Computed values

BEEF-vdW, on RPBE's structures run on C5 Hf1 Ta5(131) (space group Cm, no. 8), slab: large finished: H adsorption energy (BEEF-vdW) = -0.30 eV
HSE06 with spin-orbit coupling where it matters, at 300 K run on Rh2O3(II)-type indium sesquioxide finished: density of states effective mass for electrons mde with the HSE06 hybrid functional = 0.20 m₀
the study of adsorption in HSE06+D4 (starting from r2SCAN's structures) run on Cu1 S4 Zr2(100) (space group Fd3̄m, no. 227) (remark: on one of two sides that nearly tie) finished: ΔE_H* (HSE06+D4) = 0.39 eV
r2SCANh run on As32 Hg8 Mg7 Si16 Sn1 (space group I4̄, no. 82) finished: magnetic moment = 0.00 μB per atom
DFT (r2SCAN) run on Co4 Fe5(310) (space group I4/mmm, no. 139) finished: E_surf = 2.89 J/m^2
DFT (r2SCAN) run on cubic gadolinium(III) oxide finished: mean atomic volume = 15.8 A^3/atom [expt.: volume 15.70 Å³/atom (diffraction)]
r2SCAN+rVV10 run on Ca1 Ga1 La1 (space group P6₃/mmc, no. 194) finished: equilibrium crystal shape (ECS) elongation = 1, ECS flatness = 1.08, fraction of the Wulff shape covered by the predominant {hkl} family = 20 %, area-weighted mean surface energy from the Wulff construction = 1.058 J/m^2, formation energy at a particle size of 5 nm = -0.289 eV atom⁻¹, particle sphericity from the Wulff construction = 0.98
DFT (r2SCAN) run on Ca2Al7 (space group R-3m), (10-17) surface finished: vacuum work function = 3.49 eV
a hydrogen-like model (on r2SCAN's band mass) run on monoclinic gallia, Alᵢ defect (remark: a hydrogen-like estimate) finished: donor ionisation energy EC − ED calculated with DD-RSH-CAM = 0.03 eV
DFT (r2SCAN) run on P2 Ru3 (space group P3̄m1, no. 164) finished: density = 8.81 g cm⁻³, formation energy with respect to competing phases = -38 meV per atom, cohesive energy per atom = 5.68 eV atom⁻¹, DOS at EF = 0.44 per eV per atom
DFT (r2SCAN) run on B3 Re7 (space group P6₃mc, no. 186) finished: heat of formation = -0.24 eV atom⁻¹
r2SCAN+rVV10 run on Ca1 In1 (space group I4/mmm, no. 139) finished: mean atomic volume = 27.8 A^3/atom
r2SCAN+rVV10 run on Ni1 Sc4 Te1 (space group Pnma, no. 62) finished: mean atomic volume = 20.8 A^3/atom
r2SCAN+rVV10 run on Ta2W2O11 (space group R-3m) finished: incompressibility = 59 GPa
r2SCAN+rVV10 run on Ag16CuZn7Sn8Te8S24 (space group Cm) finished: heat of formation = -0.37 eV atom⁻¹
DFT (r2SCAN) run on Co3 Ru4 (space group R3̄m, no. 166) finished: maximum on-site magnetic moment = 2.20 μ_B, spontaneous magnetization = 1.49 T, spin polarization ratio at the Fermi energy (absolute value) = 28 %, energy of the lowest non-ferromagnetic order relative to the ferromagnetic state = 17 meV per magnetic atom
hybrid DFT (HSE06) run on β-VTeO₄ (space group P2₁/c, no. 14) (remark: the magnetic order is undecided) finished: magnetic moment = 0.17 μB per atom
DFT (r2SCAN) run on Ag3 Cd1 (space group P4/mmm, no. 123) finished: heat of formation = -0.03 eV atom⁻¹
DFT (r2SCAN) run on FeAl (space group Pm-3m), no spin finished: density = 5.99 g cm⁻³, cohesive energy per atom = 4.20 eV atom⁻¹, DOS at EF = 1.362 per eV per atom [expt.: FeAl (Pm-3m): density 5.56 g/cm³]
hybrid DFT (HSE06) run on Ta₂O₅ (tantalum(V) oxide) (space group Pmmn, no. 59) finished: computed Eg^dir = 4.58 eV, computed band gap including spin-orbit coupling = 3.90 eV, density = 7.61 g cm⁻³, formation energy with respect to competing phases = -114 meV per atom [expt.: Ta2O5 (Amm2): band gap 4.0 eV (powder, diffuse reflectance); Ta2O5 (phase not stated): band gap 4.0 eV (n-type), density 7.8 g/cm³]
r2SCAN+rVV10 run on η-Hf₃N₂ (space group R3̄m, no. 166) finished: mean atomic volume = 13.8 A^3/atom
DFT (r2SCAN) run on Nb2 Ta4 W3(011̄2) (space group P3̄m1, no. 164) finished: E_surf = 2.96 J/m^2
r2SCAN+rVV10 run on Hg1 Se2 Y3 (space group Immm, no. 71) finished: shear modulus G = 41 GPa, modulus of elasticity in tension = 105 GPa
DFT (r2SCAN) run on Dy1 Ni4 P3 (space group P4/mmm, no. 123) finished: mean atomic volume = 13.0 A^3/atom
DFT (r2SCAN) run on Mg1 O3 Sn2 (space group Pnma, no. 62) finished: density = 5.47 g cm⁻³, formation energy with respect to competing phases = 98 meV per atom, cohesive energy per atom = 4.60 eV atom⁻¹
DFT (r2SCAN) run on Ca1 Cu5 (space group P6/mmm, no. 191) (remark: another defect is cheaper) finished: lowest antisite pair formation energy = 3.14 eV
r2SCANh run on Cu16 Mo1 S32 Sn7 Zn8 (space group Cm, no. 8) (remark: the magnetic order is undecided) finished: magnetic moment = 0.03 μB per atom
DFT (r2SCAN) run on B4 Hf1 Ti1(101̄2) (space group P6/mmm, no. 191) (remark: on (10−12), O next to Hf, H to B and Hf) finished: H₂O dissociation barrier relative to the adsorbed molecule at the r2SCAN level = 0.28 eV, r2SCAN final-state (FS) energy of H₂O split into neighbouring adsorbates = -1.90 eV, TS energy for H₂O bond scission calculated with the r2SCAN meta-GGA = -0.599 eV
DFT (r2SCAN) run on Cu2 Ni3 Tb1(112̄0) (space group P6/mmm, no. 191), non-spin-polarized finished: vacuum work function = 4.11 eV
DFT (r2SCAN) run on RuMo17N36 (space group Cm), (111) surface (remark: may be polar) finished: E_surf = 2.11 J/m^2
DFT (r2SCAN) run on Sr4CoIr3O12 (space group P-1), neutral O vacancy finished: ΔM_tot per vacancy = -2.05 μ_B
the study of a molecule's splitting in DFT (r2SCAN, on a path from the gas that only a learned potential relaxed) run on Ba1 Pd2 Zn2(103) (space group I4/mmm, no. 139) (remark: on (103)) finished: H₂S dissociation barrier starting from the gas-phase molecule at the r2SCAN level = 0.00 eV